ordered Cr3Al0.5Ga0.5N (Fm-3m) by hybrid DFT (HSE06) -> computed energy gap 0.00 eV
InSH (P-6m2), keeping the LaSH lattice by DFT (r2SCAN) -> computed energy gap 0.00 eV
TaRuNiCu (Pmmm), -1.6% biaxial strain in the (001) plane by HISS -> computed energy gap 0.00 eV
Al2B4N3P3 (C222), -1.5% uniaxial strain along [100] by hybrid DFT (HSE06) (remark: doubtful: the step to a band edge, which was taken from another method's bands, may not hold here) -> computed energy gap 1.22 eV
ordered GaSb0.5As0.5 (Cm) by hybrid DFT (HSE06) -> computed energy gap 0.46 eV; vs observed: GaSb0.5As0.5 (alloy, F-43m): band gap = 0.81 eV
Cu3InY2O6 (C2/m), at p = 4 GPa by DD-RSH-CAM+SOC -> computed energy gap 4.19 eV
ordered In0.4Al0.6P (R-3m) by MGGAC -> computed energy gap 0.00 eV
ordered Mg0.5Cd0.5O (R-3m) by LDA+U -> computed energy gap 1.51 eV
MgZn3Te3Se (Amm2) by DD-r2SCANH+SOC -> computed energy gap 1.74 eV
ordered SrTe0.25Se0.75 (R-3m) by RS-DDH+SOC -> computed energy gap 2.71 eV
Ag2SrSeTe (P3m1) by hybrid DFT (HSE06) -> computed energy gap 1.21 eV
InYSTe (R3m) by DFT (PBEsol) -> computed energy gap 0.53 eV
TiHf4 (R-3m), on the lattice of TiTa4 by hybrid DFT (HSE06) -> computed energy gap 0.00 eV
AuCs2Cl (Cmcm), biaxial ε_∥ = +2.4%, (001) plane by hybrid DFT (HSE06) -> computed energy gap 0.90 eV
ε-InAu3 by optB88-vdW -> computed energy gap 0.00 eV
Zn4NiLa (P-6m2) by WC -> computed energy gap 0.00 eV
Au4Ta (I4/mmm) by DFT (r2SCAN) -> computed energy gap 0.00 eV
InKSe (Cmcm), keeping the KAuSe lattice by hybrid DFT (HSE06) -> computed energy gap 0.00 eV
SnNbHfS6 (R3) by r2SCAN+D3(BJ) -> computed energy gap 0.00 eV
Mg4SSeTe2 (R3m) by AM05 -> computed energy gap 1.64 eV
rhombohedral aluminum carbide, -2.4% axial strain in the [11-20] direction by TASK -> computed energy gap 1.78 eV; vs observed: unstrained Al4C3 (R-3m): band gap = 2.3 eV (single crystal, optical absorption)
AlPd2Mg (P4/mmm) by WC -> computed energy gap 0.00 eV
Co4Ca4BCSi2 (C2/m) by r2SCAN+rVV10 -> computed energy gap 0.00 eV
Au4ZrMg3 (Im-3m) by MS-PBEl -> computed energy gap 0.00 eV